Task: estimate the PBEsol result for trigonal Hf2TiC2N (space group #164).
Answer: atomic volume 11 Å³ per atom

Task: estimate the PBEsol result for hexagonal CdS (at 2 GPa).
Answer: average electron effective mass 0.12 m_0
Experimentally, CdS (wurtzite, P63mc) at ambient pressure has an electron mass of 0.21 m_e (300 K).

Task: estimate the PET-OMAD-S (machine-learned potential) result for rock-salt LiBr.
Answer: v_L (polycrystal) 3.894 km s⁻¹, transverse acoustic velocity v_T in polycrystalline form 2.287 km s⁻¹ and Debye temperature (elastic) 279.0 K
Experimentally, LiBr (Fm-3m) has a longitudinal speed of sound of 3.622 km/s (NaCl structure, polycrystal, derived from elastic constants and density, VRH average), a transverse speed of sound of 2.072 km/s (NaCl structure, polycrystal, derived from elastic constants and density, VRH average) and a Debye temperature of 340 K (from measurements near half the Debye temperature).

Task: estimate the PBEsol result for wurtzite BP (-3.6% biaxial strain in the (11-20) plane).
Answer: bulk modulus 213 GPa
Experimentally, unstrained BP (F-43m) has a bulk modulus of 173 GPa.

Q: What does LDA (VWN) give for LaCu2 (space group P6/mmm)?
A: The electronic density of states near the Fermi level (within about 0.2 eV) is 0.622 states/eV per atom and the mean Fermi speed is 5.349 10⁵ m/s.

Task: estimate the r²SCAN result for hexagonal AlWC2 (space group #187).
Answer: atomic volume 12 Å³ per atom

Task: estimate the LDA+SOC result for cubic CsAu (space group #221).
Answer: atomic volume 33 Å³ per atom
As measured, CsAu (Pm-3m) has a volume of 38.60 Å³/atom (293 K, diffraction).

Task: estimate the WC result for trigonal Pt2Cu3 (space group #164).
Answer: E_form 0.1 eV atom⁻¹

Task: estimate the RPBE result for tetragonal SrSnP (space group #129).
Answer: electronic density of states near the Fermi level (within about 0.2 eV) 0.268 states/eV per atom

Task: estimate the PBEsol result for trigonal YScN2 (space group #156).
Answer: average electron effective mass 0.68 m_0

Q: What does r²SCAN give for tetragonal TiWAl2 (space group #123)?
A: The lowest Γ-point phonon frequency excluding acoustic modes (imaginary reported as negative) is 118.9 cm⁻¹.

Q: What does PET-OMAD-S (machine-learned potential) give for half-Heusler LuNiSb (space group #216)?
A: The bulk modulus is 107 GPa.